{"compound": "As2 Ir1 La1(11-20)", "space_group": "R-3m", "system": "10.2 Å thick film", "method": "HSE06", "electronic DOS in a window of about ±0.2 eV centered on the Fermi energy [states/eV per atom]": 0.256}
{"compound": "Fe2 Na2 O1 Se2(100)", "space_group": "I4/mmm", "system": "8.0 Å thick film", "method": "r²SCAN", "workfunction [eV]": 3.6}
{"compound": "LiSr4TaNb2O12", "space_group": "I4/mmm", "method": "r²SCAN", "average volume per atom [Å³ per atom]": 13}
{"compound": "cubic KTaO3", "system": "substitutional Sn on the Ta site, sublattice concentration 1/8", "method": "PBEsol", "ΔE_sub [eV]": 6.4}
{"compound": "Ga1 Mg1 Sc1(110)", "space_group": "F-43m", "system": "9.0 Å thick film", "method": "r²SCAN", "specific surface energy [J/m2]": 1.1}
{"compound": "C1 Cs1 O3", "space_group": "R-3c", "system": "neutral vacant C site, simulation box of 40 atoms", "method": "PBEsol", "remark": "doubtful: the moment doesn't fit the electron count, so bands are partly filled on this k-mesh", "theoretical largest energy gap near the Fermi level [eV]": 1.364, "theoretical energy separation between the highest filled and lowest empty states [eV]": 0.000}
{"compound": "As2 Ba1 Li4", "space_group": "R-3m", "method": "r²SCAN", "a-axis lattice constant [Å]": 4.473, "lattice parameter c [Å]": 25.07}
{"compound": "Be2 F8 K2 Sr1", "space_group": "R-3m", "system": "substitutional Li on the Be site, sublattice concentration 1/8", "method": "r²SCAN", "remark": "doubtful", "ΔE_sub [eV]": 6.0}
{"compound": "NbMo2Se6", "system": "sheet", "method": "HSE06", "theoretical largest energy gap near the Fermi level [eV]": 0.804, "theoretical energy separation between the highest filled and lowest empty states [eV]": 0.634, "maximum local spin moment [μB]": 0.449}
{"compound": "Cs1 I4(001)", "space_group": "P2_1/c", "system": "15.3 Å thick film", "method": "PBEsol", "CBM depth below vacuum [eV]": 3.7}
{"compound": "Fe4 Pd2 Pt3(001)", "space_group": "C2/m", "system": "15.3 Å thick film", "method": "r2SCAN+rVV10", "workfunction [eV]": 4.9}
{"compound": "Cr1 I6 Li1 Rb2", "system": "film with its surfaces parallel to the (10-10) planes, ~14 Å thick, indexed on the ordered crystal's axes, outermost I replaced by Cl", "method": "SOGGA", "magnetic moment per atom [Bohr magnetons per atom]": 0.3}
{"compound": "Cu2 Hg1 I4", "space_group": "P-42m", "system": "substitutional In on the Hg site, sublattice concentration 1/4", "method": "r²SCAN", "theoretical largest energy gap near the Fermi level [eV]": 1.026, "theoretical energy separation between the highest filled and lowest empty states [eV]": 0.000, "lab value": "Cu2 Hg1 I4 (I-42m): band gap 1.96 eV (film, optical measurement)"}
{"compound": "Bi1 K1 S1 Se1(11-20)", "space_group": "R3m", "system": "8.3 Å thick film", "method": "HSE12s", "ionization potential [eV]": 4.9}
{"compound": "O6 Pt2 Sn1", "space_group": "C2/m", "system": "2D sheet, layer number N = 1", "method": "r2SCAN+D3(BJ)-ATM", "harmonic mean of the directional hole effective masses [m₀]": 1.669}
{"compound": "Ta12OsRu3", "space_group": "I4/mmm", "method": "r²SCAN", "ΔH_f [eV/atom]": -0.3}
{"compound": "S10 Sn3 Zr2", "space_group": "P-3m1", "system": "substitutional Bi on the Sn site (site 2 of 2), sublattice concentration 1/9", "method": "HSE06+D3(BJ)", "remark": "doubtful", "net spin magnetisation per cell [μB]": 0.500, "maximum local spin moment [μB]": 0.049}
{"compound": "Al8 Fe4 La1", "space_group": "I4/mmm", "system": "neutral vacant Fe site, 26 atoms per supercell, pure elements as reference", "method": "HSE06", "remark": "doubtful: it includes the strain energy of another functional's geometry", "energy of formation [eV]": 1.6}
{"compound": "Nb1 O1", "space_group": "Pm-3m", "system": "substitutional Ga on the Nb site, sublattice concentration 1/12", "method": "PBEsol", "electronic DOS in a window of about ±0.4 eV centered on the Fermi energy [states/eV per atom]": 0.354}
{"compound": "Ba2 Bi1 O6 Ta1", "space_group": "R-3", "method": "PBEsol", "a-axis lattice constant [Å]": 6.074, "lattice parameter c [Å]": 14.58}
{"compound": "Hf3 Rh2 Ta1", "space_group": "P4/mmm", "method": "HSE06", "electronic DOS in a window of about ±0.2 eV centered on the Fermi energy [states/eV per atom]": 0.491}
{"compound": "Cs1 La2 O4 Rb1", "space_group": "P-6m2", "system": "neutral vacant Cs site, simulation box of 32 atoms", "method": "LDA", "net spin magnetisation per cell [μB]": 0.981, "maximum local spin moment [μB]": 0.083}
{"compound": "Gd3Au3Bi4", "space_group": "I-43d", "system": "Si substituting for Bi, 1 in 16", "method": "PBEsol", "remark": "doubtful", "net spin magnetisation per cell [μB]": 83.38, "maximum local spin moment [μB]": 6.944}
{"compound": "Al5 Cu1 Ir4(110)", "space_group": "P4/mmm", "system": "8.4 Å thick film", "method": "SOGGA", "remark": "doubtful: it includes the strain energy of another functional's geometry", "specific surface energy [J/m2]": 2.2}
{"compound": "Br5 K2 Ni1", "space_group": "I4mm", "system": "neutral K self-interstitial, 32 atoms per supercell, pure elements as reference", "method": "MACE-MPA-0 (machine-learned potential)", "remark": "doubtful: it relaxed to a cell whose proportions differ from the given one's by over 8%", "energy of formation [eV]": -2.8}
{"compound": "ordered Ba2.5Sr0.5Mg2", "space_group": "P4/mmm", "system": "substitutional Sn on the Mg site (site 1 of 2), sublattice concentration 1/16", "method": "vdW-DF3-opt1", "remark": "doubtful: it includes the strain energy of another functional's geometry", "ΔE_sub [eV]": -1.2}
{"compound": "Rh3NiGa2", "space_group": "P-3m1", "method": "r2SCAN+rVV10", "magnetic moment per atom [Bohr magnetons per atom]": 0.3}
{"compound": "tetragonal perovskite PbTiO3", "method": "PET-MAD-S 1.6+D3(BJ) (machine-learned potential)", "G_H [GPa]": 49.17, "Hill-averaged Young's modulus [GPa]": 123.0, "elastic tensor component C11 [GPa]": 238.5, "elastic tensor component C12 [GPa]": 104.3, "elastic tensor component C13 [GPa]": 69.95, "elastic tensor component C33 [GPa]": 54.31, "lab value": "Young's modulus 81 GPa (298 K), C11 237 GPa (tetragonal), C12 97 GPa (perovskite, 300 K, Brillouin scattering), C13 70 GPa (tetragonal), C33 60 GPa (single crystal, Brillouin scattering)"}
{"compound": "beta-Cr2N", "space_group": "P-31m", "system": "substitutional Cu on the Cr site, sublattice concentration 1/18", "method": "r²SCAN", "electronic DOS in a window of about ±0.4 eV centered on the Fermi energy [states/eV per atom]": 0.973}
{"compound": "In4NP2As", "space_group": "Pm", "system": "neutral In vacancy (site 1 of 4), 32-atom cell", "method": "r2SCAN+D3(BJ)-ATM+SOC", "theoretical energy separation between the highest filled and lowest empty states [eV]": 0.000}
{"compound": "Fe4 Ni1 Pt4(100)", "space_group": "I4/mmm", "system": "4.0 Å thick film", "method": "HSE06", "theoretical band gap [eV]": 0.0}
{"compound": "Bi2 Se2 Te1", "space_group": "R3m", "method": "HSE06+D3", "a-axis lattice constant [Å]": 4.210, "lattice parameter c [Å]": 30.03, "crystallographic density D_x [g/cm^3]": 7.603, "average nearest-neighbor distance [Å]": 2.960, "average interlayer distance d [Å]": 10.01, "lab value": "Bi2 Se2 Te1 (tetradymite structure, R-3m): density 7.94 g/cm³ (from X-ray cell)"}